First-principles data

formula	symmetry	system	functional	remark	result	experiment
Ga₂NbTiAs₂	P4mm	-	PET-OMAD-S (machine-learned potential)	without LO-TO splitting	highest zone-center phonon 270 cm⁻¹	-
InAlNi₂	Pmma	-	BEEF-vdW	-	density of states within about 0.4 eV of the Fermi level 0.473 states/eV per atom	-
C₄H₃F₂N	Pbca	-	r²SCAN+D3(BJ)	doubtful	volume 10.0 Å³ per atom	volume = 10.40 Å³/atom (120 K, diffraction)
Cu₂GeS₃	Imm2	under 5 GPa pressure	PBEsol+D3(BJ)	-	density of states within about 0.2 eV of the Fermi level 0.066 states/eV per atom	-